{"compound": "CaFeBiHfO6", "space_group": "R3", "method": "MS-B86bl", "remark": "not the ground state", "atomic volume [Å^3/atom]": 13.6}
{"compound": "LuGaB2O6", "space_group": "R-3", "method": "OFR2", "atomic volume [Å^3/atom]": 9.9}
{"compound": "HfZrGe2As2", "space_group": "P4mm", "method": "DFT (PBEsol)", "atomic volume [Å^3/atom]": 18.2}
{"compound": "nickel tin fluoride NiSnF6", "space_group": "R-3", "system": "ε_[0001] = -3%, uniaxial", "method": "DFT (r2SCAN)", "atomic volume [Å^3/atom]": 12.9, "observed": "unstrained NiSnF6 (R-3): volume = 13.18 Å³/atom (diffraction)"}
{"compound": "gold gallium aluminum antimonide AuGa2AlSb4", "space_group": "C2/m", "method": "vdW-DF-C09", "atomic volume [Å^3/atom]": 24.2}
{"compound": "SrLiO2", "space_group": "P4/mmm", "method": "r²SCAN+D3(BJ)-ATM", "atomic volume [Å^3/atom]": 13.1}
{"compound": "Rb2H2S", "space_group": "I4/mmm", "method": "PET-OMAD-S (machine-learned potential)", "atomic volume [Å^3/atom]": 22.4}
{"compound": "tungstenite (WS2)", "space_group": "P63/mmc", "method": "vdW-DF", "atomic volume [Å^3/atom]": 19.8, "observed": "volume = 17.68 Å³/atom (diffraction)"}
{"compound": "barium vanadium oxide Ba2VO4", "space_group": "I4/mmm", "system": "under biaxial strain of +2% in the (100) plane", "method": "hybrid DFT (HSE06)", "atomic volume [Å^3/atom]": 15.5}
{"compound": "infinite-layer SrCuO2", "space_group": "P4/mmm", "system": "+1.6% biaxial strain in the (001) plane", "method": "DFT (PBEsol)", "atomic volume [Å^3/atom]": 13.3}
{"compound": "lithium aluminum selenide LiAlSe2", "space_group": "P-3m1", "method": "DFT (r2SCAN)", "atomic volume [Å^3/atom]": 18.6}
{"compound": "GeSi5", "space_group": "Imm2", "system": "at 2 GPa", "method": "Tersoff (force field)", "atomic volume [Å^3/atom]": 20.0}